Calculated properties

rVV10 run on ordered Al0.5Ga0.5 in P4/mmm finished: electronic density of states near the Fermi level (within about 0.4 eV) = 0.377 states/eV per atom
PBE run on YGaAlN3(100) surface in P21, t_film = 5.1 Å finished: ionization energy = 3.48 eV
r²SCAN+rVV10 run on ordered W0.5Mo0.5S2 in C2/m, freestanding sheet, 2 layers thick finished: theoretical electronic band gap = 1.36 eV; vs lab value: W0.5Mo0.5S2 (alloy, P63/mmc): band gap 2.2 eV (1 layer, 300 K, scanning tunnelling spectroscopy)
HSE06@PBE run on HfMoO5(010) surface in Cm, t_film = 9.6 Å (remark: doubtful: the cells may differ in a second way, such as a distortion that only some of them made, so their differences needn't come from the stated change) finished: theoretical min. direct gap = 3.396 eV
rev-vdW-DF2 run on RuIr(001) surface in Pmmn, t_film = 9.5 Å finished: theoretical electronic band gap = 0.00 eV
PBE run on cubic ScN(001) surface, t_film = 8.9 Å (remark: doubtful: it includes the strain energy of another functional's geometry) finished: surface energy σ = 1.14 J/m^2
rVV10 run on CdI2-type MgI2 in P-3m1, freestanding sheet, 3 layers thick finished: electron affinity = 3.04 eV
PBEsol run on Zn3SSeTe(11-20) surface in P3m1, t_film = 6.0 Å finished: electron affinity = 3.75 eV
PBEsol run on Ti2Pd3Si2 in R3m, Ge_Si (11-fold site), x_Ge = 25% finished: cell length a = 4.194 Å, c-axis lattice parameter = 21.40 Å, average of the 11 shortest interatomic distances from the doping site = 2.825 Å, volume change per atom = 0.799 %
PBEsol run on Sn2Ge3Si7 in P3m1, Ge_Si⁰ (site 7 of 7), pure-element reservoirs, 36-atom supercell finished: E_f = -0.06 eV
PBE run on PbBr2 in P42/mnm (remark: doubtful: it includes the strain energy of another functional's geometry) finished: formation enthalpy = -1.01 eV/atom; vs lab value: PbBr2 (PbCl2 type, Pnma): formation enthalpy -66.2 kcal/mol, or -0.957 eV/atom (298 K)
PBEsol run on Hf2ZrTa3N6 in P3m1 finished: electronic density of states near the Fermi level (within about 0.4 eV) = 0.296 states/eV per atom
PBE run on HfCoNiSi2 in I-4m2 finished: formation enthalpy = -0.72 eV/atom
r2SCAN run on MgZn3Ge4O12 in C2 (remark: doubtful: it includes the strain energy of another functional's geometry) finished: formation enthalpy = -1.90 eV/atom
PET-OMAD-S (machine-learned potential) run on WMo3Ge4Si4 in P4mm, Bi_Si (next to 3 Ge, 3 Mo, 2 Si and 2 W), sublattice concentration 1/8 finished: substitution energy = 3.31 eV
r²SCAN+rVV10 run on ZnSiO3 in C2/m, H_i⁰, pure-element reservoirs, 30-atom supercell (remark: doubtful: it includes the strain energy of another functional's geometry) finished: E_f = 1.98 eV